First-principles data

HfVCrGa4 in P4/nmm, #129; DFT (r2SCAN); energy of formation: -0.33 eV/atom
Li7LaP2 in R-3m; DFT (r2SCAN); energy of formation: -0.66 eV/atom
TiB in Pnma; DFT (r2SCAN); energy of formation: -0.89 eV/atom; vs experiment: formation enthalpy -160 kJ/mol (298 K)
SrZrO3 in Pnma; r2SCAN+rVV10; energy of formation: -3.54 eV/atom; vs experiment: formation enthalpy -1767.3 kJ/mol, or -3.6634 eV/atom (298 K)
zinc-blende BeTe; hybrid DFT (HSE06); energy of formation: -0.50 eV/atom
1T-GeI2; optB86b-vdW; energy of formation: -0.34 eV/atom; vs experiment: formation enthalpy -92 kJ/mol (298 K)
LaPd2Al3 in P6/mmm; DFT (r2SCAN); energy of formation: -0.88 eV/atom
Co2VGa in Fm-3m, #225; DFT (PBEsol); energy of formation: -0.34 eV/atom; vs experiment: formation enthalpy -0.294 eV per atom (at 298 K, by direct synthesis calorimetry)
Ca3Ni7Be2 in R-3m, #166; DFT (r2SCAN); energy of formation: -0.20 eV/atom
Sr2AlH4I3 in P21, #4; r2SCAN+rVV10; energy of formation: -1.00 eV/atom
Sc6F11 in R-3m; r2SCAN+rVV10; energy of formation: -3.23 eV/atom
Cs2Ba2Mg3(CO3)6 in R-3; HSE06+D3; energy of formation: -2.18 eV/atom
Ba2ThAs2 in P-3m1, #164; DFT (PBEsol); energy of formation: -1.08 eV/atom
LaScAg2 in Fm-3m, #225; DFT (PBE); energy of formation: -0.21 eV/atom
Tl8Si3Te3Se7 in P-1, #2; r2SCAN+rVV10; energy of formation: -0.42 eV/atom
RaO in P63/mmc, #194; DFT (r2SCAN); energy of formation: -2.52 eV/atom